Simulation summary

compound  symmetry  system  method  cell volume per atom [Å3/atom]  measured
tetragonal Fr2LiScBr2Cl4  I4/mmm  -  r²SCAN  29.8  -
AuZnGe  F-43m  -  AM05  18.5  -
ScIr3B2  P6/mmm  -  r²SCAN  12.9  -
tetragonal MgRh2NiC (magnesium rhodium nickel carbide)  P4/mmm  -  r²SCAN  12.3  -
gittinsite (CaZrSi2O7)  -  -  GGA-PBEsol  12.4  volume 12.38 Å³/atom (diffraction)
3R-tungsten diselenide  R3m  +0.5% biaxial strain in the (0001) plane  r2SCAN+D3(BJ)  20.7  unstrained WSe2 (P63/mmc): volume 20.26 Å³/atom (diffraction)
tetragonal intermetallic Hf2Pd3Ag  P4mm  -0.5% uniaxial strain along [001]  HSEsol+SOC  16.7  -
tetragonal intermetallic RuSn2  I4/mcm  -2% biaxial strain in the (110) plane  GGA-PBEsol  18.7  unstrained RuSn2 (I4/mcm): volume 19.37 Å³/atom (diffraction)
tetragonal intermetallic Ta3Cu2  I4/mmm  at 4 GPa  r2SCAN+SOC  15.2  -
Y3Cu2PdIn3  P-62m  -  HSE  21.5  -
tetragonal SrRu2GeAs  I4mm  +3% biaxial strain in the (001) plane  HISS  19.5  -
Sn5GeSi3C  Cm  at 0.5 GPa  r²SCAN  24.7  -